Simulation summary

compound  symmetry  case  measured  theory  remark  electron affinity [eV]
MoSTe  No. 8  2D form, 2 layers  -  HSE06@PBE  -  3.65
rhombohedral perovskite AlLaO₃  -  (11-20)-oriented surface, 10.7 Å film  -  PBE+D3  -  2.59
GeSb₂Se₂Te₂  No. 160  2D form, 1 layer  -  r2SCAN+rVV10  doubtful  4.84
Zn₆P₃I₂Cl  -  2D form  -  HSE06@PBE  doubtful  2.71
In2GaAlN4  R3m  (11-20) surface, 5.0 Å film  -  SCAN  -  4.47
1T-HfS₂  -  2D form, 3 layers  -  PBE+D3(BJ)  -  5.21
Mo₂W₂S₅Se₃  -  I substituting for Se (I_Se) (site 2 of 3) in a sheet, 11.1% I  -  HSEsol  doubtful  3.57
BiSbSeTe₂  No. 160  2D form, 3 layers  -  PBE+D3(BJ)  doubtful  4.47
Cd₂Mg₂I₅Cl₃  -  2D form  -  PW91  -  3.97
SiH  No. 164  2D form, 2 layers  -  r2SCAN+D3(BJ)  -  2.91
LiH  Fm-3m  (001) surface, 16.1 Å film  -  PBE0@PBE  -  1.17
orthorhombic GeS  No. 62  2D form, 1 layer  GeS (Pnma): electron affinity = 4.11 eV (photoemission ionisation energy minus band gap)  HSE06@PBE  -  3.02